First-principles data

r2SCAN meta-GGA gives ZrV2B2 [I4/mmm, no. 139] a room-temperature resistivity of 11.8 uOhm cm.

r2SCAN meta-GGA predicts that HfZr2TiN4 [Pmm2, no. 25] has a room-temperature resistivity of 25.8 uOhm cm.

DFT (PBEsol) gives CaLa [P4/nmm, no. 129] a room-temperature resistivity of 55.5 uOhm cm.

r2SCAN meta-GGA gives Ta2NiAl3 [P63/mmc, no. 194] a room-temperature resistivity of 17.8 uOhm cm.

DFT (PBEsol) predicts that Ta2V3CN4 [P3m1, no. 156] has a room-temperature resistivity of 32.9 uOhm cm.

r2SCAN meta-GGA gives Nb4SnC2P [P-6m2] (on the lattice of Nb4GaC2P) a room-temperature resistivity of 23.6 uOhm cm.

DFT (PBEsol) gives CsCl-type ruthenium monoaluminide (-3% uniaxial strain along [111]) a room-temperature resistivity of 6.5 uOhm cm. Measurements on unstrained RuAl (Pm-3m) find a resistivity of 14.3 μΩ cm (polycrystal, 300 K, van der Pauw).

DFT (PBEsol) predicts that ZrPd2Ga [P63/mmc, no. 194] has a room-temperature resistivity of 26.0 uOhm cm.

DFT (PBEsol) predicts that SrMgCu2Si2 [P-3m1, no. 164] (on the lattice of SrMgPt2Si2) has a room-temperature resistivity of 19.6 uOhm cm.

r2SCAN meta-GGA predicts that YIrPO [P4/nmm] has a room-temperature resistivity of 44.7 uOhm cm.

DFT (PBEsol) gives TaSn [P213, no. 198] a room-temperature resistivity of 29.4 uOhm cm.

r2SCAN meta-GGA predicts that WRu2VC4 [Pmm2] has a room-temperature resistivity of 16.1 uOhm cm.

DFT (PBEsol) gives Ba2SrNa [Pmmm, no. 47] a room-temperature resistivity of 48.2 uOhm cm.

DFT (PBEsol) gives RuNi4Al5 [P4/mmm] a room-temperature resistivity of 9.6 uOhm cm.

r2SCAN meta-GGA gives niobium hemicarbide [P-31m, no. 162] (on the lattice of W2C) a room-temperature resistivity of 27.2 uOhm cm. When unstrained Nb2C (hcp, P63/mmc) is measured, the resistivity is 65 μΩ cm (298 K).

DFT (PBEsol) predicts that BaLiCuSi [R3m] has a room-temperature resistivity of 38.2 uOhm cm.

r2SCAN meta-GGA predicts that SrCoRuGe2 [I-4m2, no. 119] has a room-temperature resistivity of 28.5 uOhm cm.

DFT (PBEsol) gives Zr6C5 [C2/m, no. 12] a room-temperature resistivity of 19.4 uOhm cm.

DFT (PBEsol) gives CaMgLa2 [Fm-3m, no. 225] a room-temperature resistivity of 47.1 uOhm cm.

r2SCAN meta-GGA gives Mo2CoB2 [Immm, no. 71] a room-temperature resistivity of 20.5 uOhm cm.

r2SCAN meta-GGA predicts that IrRuO4 [P-421m] (2 + 2 superlattice) has a room-temperature resistivity of 14.8 uOhm cm.

r2SCAN meta-GGA predicts that RhZn [Pm-3m] (on the lattice of RhAl) has a room-temperature resistivity of 4.4 uOhm cm.

r2SCAN meta-GGA predicts that MgCaPt2Al2 [P-3m1, no. 164] has a room-temperature resistivity of 13.9 uOhm cm.

DFT (PBEsol) predicts that Sr2Ag3In [Cm, no. 8] has a room-temperature resistivity of 35.7 uOhm cm.